Computed values

Task: estimate the PBEsol result for CoF2 (space group P42/mnm) (-1.6% biaxial strain in the (001) plane).
Answer: average volume per atom 11.1 Å³ per atom
In the lab, unstrained CoF2 (P42/mnm) shows a volume of 11.68 Å³/atom (diffraction).

Task: estimate the PBE result for Heusler VNi2Sn (space group Fm-3m) (remark: not the ground state).
Answer: average volume per atom 13.8 Å³ per atom
Experiment gives it a volume of 13.74 Å³/atom (diffraction).

Task: estimate the PBEsol result for TiNbTaN₃ (space group No. 189).
Answer: average volume per atom 10.9 Å³ per atom

Q: What does rVV10 give for MgO (space group No. 223)?
A: The average volume per atom is 14.8 Å³ per atom.
Experiment gives MgO (Fm-3m) a volume of 9.33 Å³/atom (diffraction).